HgMg4S2Se3 (R3m, no. 160) by DFT (r2SCAN) => calculated smallest valence-to-conduction band gap at the same k-point 1.259 eV
B5P2AsBi2 (C2, no. 5) by evGW0@r²SCAN => calculated band-gap energy 1.55 eV
CaY2SnO6 (R3), +1.5% biaxial strain in the (10-10) plane by DFT (r2SCAN) => lowest Γ-point phonon frequency excluding acoustic modes (imaginary reported as negative) 146.8 cm-1
Al3In3P2Sb4 (P3m1, no. 156) by DFT (PBEsol) => volume 28.7 Å³/atom
Rh3Zr (R-3m, no. 166) by hybrid DFT (HSE06) => volume 15.0 Å³/atom; vs experiment: Rh3Zr (Pm-3m): volume = 15.14 Å³/atom (diffraction)
CuAgIn2Se2Te2 (P1) by DFT (r2SCAN) => volumetric mass density 5.813 g/cm3, nearest-neighbor distance averaged over all atoms 2.548 Å, a-axis lattice constant 6.142 Å, unit cell dimension b 6.151 Å, unit-cell parameter c 7.503 Å, mean bond length between the In site and its 4 nearest neighbours 2.724 Å
BiCuK2 (Cmcm, no. 63) by r²SCAN+D4 (remark: without LO-TO splitting) => highest optical phonon frequency at Γ 220 cm-1
Ni3Ta8C (P422, no. 89) by MACE-MPA-0 (machine-learned potential) => G_Hill 65.85 GPa, VRH Young's modulus 180.8 GPa, elastic stiffness coefficient c11 348.9 GPa, elastic stiffness coefficient c12 234.7 GPa, elastic stiffness coefficient c13 184.4 GPa, elastic stiffness coefficient c33 270.6 GPa